Computed values

compound; symmetry; experiment; theory; computed band gap [eV]
monoclinic CsAcGeS₄; P2₁/m; -; HSE; 3.52
AlVO4; Cmcm; -; HSE; 4.75
orthorhombic stannous sulfate; Pnma; -; r²SCAN+rVV10; 4.46
orthorhombic NaCaAs; Pnma; -; HSE; 1.79
trigonal Bi₄GeTe₆S; P3̄m1; -; HSE; 0.76
orthorhombic CsInO; Cmce; -; r²SCAN+rVV10; 0.00
monoclinic Li₃Mg₂RuO₆; C2/m; -; r²SCAN; 1.49
tetragonal NaTl₂NbSe₄; I4̄; -; HSE; 2.44
monoclinic Bi₂CuMnO₆; C2; -; HSE; 2.08
La2SnS5; Pbam; -; HSE; 0.59
monoclinic HgCdCl₄; C2/m; -; HSE; 3.63
orthorhombic BaMg₅Ge₂; Immm; -; r²SCAN; 0.00
Ta3N5; Cmcm; -; HSE; 2.26
orthorhombic Ba₂NpN₃; Cmme; -; HSE; 0.54
cubic Ba₂MgFeO₆; Fm3̄m; -; HSE; 0.00
Cu2NiBS4; I-4; -; HSE; 0.39
orthorhombic Gd₂W₂O₉; Pbcn; -; HSE; 3.75
triclinic Cd₂CP₂O₆Cl₂·5H₂O; P1̄; -; HSE; 5.64
Na2USnCl8; P2/m; -; HSE; 2.11
monoclinic Cs₂Ba₂PuO₆; C2/m; -; r²SCAN; 0.94
C12H22N4O10; P-1; -; HSE; 5.96
Cs3AgTe2O8; P-3m1; -; HSE; 3.32
orthorhombic Pd₂Ge; Pnma; -; HSE; 0.00
monoclinic nickel molybdate; P2₁/c; NiMoO4 (monoclinic alpha-NiMoO4, C2/m): band gap 2.35 eV (powder, UV-Vis absorption); HSE; 4.47